Computed values

Calculations on Sc<sub>4</sub>In<sub>3</sub>N<sub>7</sub> (R-3m) (R-3m order with 43% unlike pairs) with PBE yield an enthalpy of formation of -0.93 eV/atom.
Calculations on ordered Hf<sub>0.6</sub>Zr<sub>0.4</sub>N (C2/m) with PBE yield an enthalpy of formation of -1.76 eV/atom.
With WC, we obtain for Cu<sub>3</sub>PS<sub>4</sub> (Pc) (remark: doubtful: it includes the strain energy of another functional's geometry) an enthalpy of formation of -0.19 eV/atom.
With LDA, we obtain for ZrSi4CGe4 (R3m) an enthalpy of formation of 0.26 eV/atom.
Calculations on ordered HgSe<sub>0.25</sub>Te<sub>0.75</sub> (P3m1) with PBE (remark: doubtful: it includes the strain energy of another functional's geometry) yield an enthalpy of formation of -0.18 eV/atom.
Calculations on zinc-blende CdO with MACE-MPA-0 (machine-learned potential) yield an enthalpy of formation of -1.13 eV/atom. In the lab, CdO (cubic, Fm-3m) shows a formation enthalpy of -258.4 kJ/mol, or -1.339 eV/atom (298 K).
With r2SCAN, we obtain for GeSiO<sub>3</sub> (Amm2) (remark: doubtful: it includes the strain energy of another functional's geometry) an enthalpy of formation of -2.01 eV/atom.
Calculations on MgCu2ZnO4 (P3m1) with SevenNet-0 (machine-learned potential) yield an enthalpy of formation of -1.25 eV/atom.
With r2SCAN, we obtain for a nanosheet of SrHfS<sub>6</sub> (remark: doubtful: it includes the strain energy of another functional's geometry) an enthalpy of formation of -0.95 eV/atom.
With PBE, we obtain for LuTaO<sub>4</sub> (Cmmm) (remark: doubtful: it includes the strain energy of another functional's geometry) an enthalpy of formation of -3.10 eV/atom.
Calculations on L21 Cu<sub>2</sub>NiSn with PBEsol yield an enthalpy of formation of 0.02 eV/atom. When Cu2NiSn (alloy, Fm-3m) is measured, the formation enthalpy is -56.39 kJ/mol (298 K, tin solution drop calorimetry).
With WC, we obtain for ferroelectric orthorhombic HfO<sub>2</sub> (remark: doubtful: it includes the strain energy of another functional's geometry) an enthalpy of formation of -3.62 eV/atom. In the lab, HfO2 (phase not stated) shows a formation enthalpy of -1145 kJ/mol (298 K).